{"formula": "thallium metavanadate (TlVO₃)", "sg": "P2₁/m, monoclinic", "xc": "HSE06", "theoretical least direct gap [eV]": 3.23}
{"formula": "CrSCl", "sg": "Pmmn", "xc": "HSE06", "theoretical least direct gap [eV]": 1.88}
{"formula": "ordered Cs₀.₅Li₀.₅BC₇", "sg": "P6̄m2, hexagonal", "xc": "r2SCAN", "net moment [μB per atom]": 0.00}
{"formula": "Ni₅Au₄Ga₆", "sg": "I4/mmm, tetragonal", "xc": "r2SCAN", "volume [Å³ per atom]": 13.6}
{"formula": "AgCdBeAlS₄", "sg": "I4̄, tetragonal", "case": "palladium substitutional on silver (Pd_Ag)", "xc": "the study of a defect in DD-RSH-CAM (with r2SCAN+rVV10's lattice and size correction)", "defect's donor level by DD-RSH-CAM, below the conduction-band bottom [eV]": 3.08, "defect's acceptor level by DD-RSH-CAM, above the valence-band top [eV]": 2.93, "defect's deepest level by DD-RSH-CAM, from the nearer band edge [eV]": 0.87}
{"formula": "ordered In₀.₇₅Ga₀.₂₅N", "sg": "Pmn2₁, orthorhombic", "case": "(120)-oriented surface", "xc": "r2SCAN", "surface energy [J/m²]": 1.60}
{"formula": "P₃O₆N", "sg": "P6̄2c, hexagonal", "xc": "r2SCAN", "volume [Å³ per atom]": 11.3}
{"formula": "Sr₃Lu₂Si₃O₁₂", "sg": "Ia3̄d, cubic", "case": "site: Sr", "xc": "an estimate of Ce³⁺'s light (r2SCAN+U ΔSCF and a learned potential's force constants)", "estimated Stokes shift of Ce³⁺ [eV]": 0.29, "estimated width of each of Ce³⁺'s two emission bands at 300 K [meV]": 229}
{"formula": "Zn3RhSe4", "sg": "P-43m", "xc": "r2SCAN", "volume [Å³ per atom]": 23.0}
{"formula": "PdBi", "sg": "P6₃/mmc, hexagonal", "measured": "volume 22.04 Å³/atom (diffraction)", "xc": "r2SCAN+rVV10", "volume [Å³ per atom]": 22.3}
{"formula": "magnesium sulfate (MgSO₄)", "sg": "I4₁/amd, tetragonal", "xc": "r2SCAN+U, scaled to measurement", "energy of Mn²⁺'s emission from r2SCAN+U [eV]": 2.57}
{"formula": "SrCu2Si", "sg": "Cmcm", "case": "(061) surface", "xc": "r2SCAN", "surface energy [J/m²]": 0.93}
{"formula": "Cu2Ti8O17", "sg": "P-1", "xc": "r2SCAN+U", "theoretical least direct gap [eV]": 1.47}
{"formula": "NaCaScGeO₅", "sg": "Cmme, orthorhombic", "xc": "r2SCAN", "volume [Å³ per atom]": 13.3}
{"formula": "LiHg22Cd8CmS32", "sg": "P-42m", "xc": "r2SCAN+rVV10", "shear modulus [GPa]": 13, "Young's modulus [GPa]": 36}
{"formula": "Ir₂Ga", "sg": "P2/m, monoclinic", "case": "(001)-oriented surface", "xc": "r2SCAN", "surface energy [J/m²]": 1.79}
{"formula": "Co4(HPO2Cl)(H2PO2)3Cl4·4H2O", "sg": "P1", "xc": "r2SCAN+U+rVV10", "density [g/cm³]": 2.55, "energy above competing phases [meV/atom]": 38}
{"formula": "Sc₂W₅B₇", "sg": "Cmcm, orthorhombic", "xc": "r2SCAN", "energy of formation [eV per atom]": -0.59}
{"formula": "YAgScGaO₅", "sg": "P31m, trigonal", "xc": "HSE06", "theoretical band gap [eV]": 3.77}
{"formula": "NbGa₂Al", "sg": "I4/mmm, tetragonal", "xc": "r2SCAN", "net moment [μB per atom]": 0.00}
{"formula": "ordered CdSnSb₁.₅P₀.₅", "sg": "C2, monoclinic", "xc": "r2SCAN+rVV10", "net moment [μB per atom]": 0.00}
{"formula": "ZnNi₉O₁₀", "sg": "P1̄, triclinic", "xc": "HSE06", "energy of formation [eV per atom]": -1.47}
{"formula": "K₃Na₃Bi₇Te₁₄", "sg": "P3m1, trigonal", "xc": "r2SCAN+rVV10", "volume [Å³ per atom]": 34.3}
{"formula": "ZnGa₄As₄Te", "sg": "I4̄, tetragonal", "xc": "HSE06", "theoretical least direct gap [eV]": 1.36}
{"formula": "Pd₂GaSn₃", "sg": "I4̄2d, tetragonal", "xc": "r2SCAN", "shear modulus [GPa]": 25, "Young's modulus [GPa]": 67}
{"formula": "Ir₂Ga₂Sn", "sg": "Pcca, orthorhombic", "case": "(112)-oriented surface", "xc": "r2SCAN", "surface energy [J/m²]": 1.44}
{"formula": "Ti7In2B12", "sg": "Fmm2", "xc": "PBEsol", "net moment [μB per atom]": 0.00}
{"formula": "ZrTa2O7", "sg": "Pnna", "case": "interstitial H", "xc": "derived from the study of a defect (r2SCAN, against HSE06's band edges), and from the study of self-trapping (r2SCAN, with the carrier's self-interaction removed)", "cost of replacing a hole by a proton [eV]": -1.92}
{"formula": "Mg₂HfO₄", "sg": "P4₁22, tetragonal", "case": "(210)-oriented surface", "xc": "r2SCAN+rVV10", "surface energy [J/m²]": 1.75}
{"formula": "ordered Ba₀.₂₅Sr₀.₇₅Ag", "sg": "Pm, monoclinic", "case": "(101)-oriented surface", "xc": "r2SCAN", "adsorption energy of whole NH3 in r2SCAN [eV]": -0.70}
{"formula": "V₄₈Ga₁₅BC₁₆", "sg": "Pmm2, orthorhombic", "case": "compare: mixture", "xc": "PBEsol", "volume in PBEsol [Å³ per atom]": 11.67, "formation energy in PBEsol [eV per atom]": -0.475}
{"formula": "Ba₁₀CuB₅N₁₂", "sg": "P4₂/mnm, tetragonal", "case": "neutral vacancy on the barium sublattice (V_Ba)", "xc": "r2SCAN", "remark": "unsure", "change of the net moment by a vacancy [μB]": 0.00}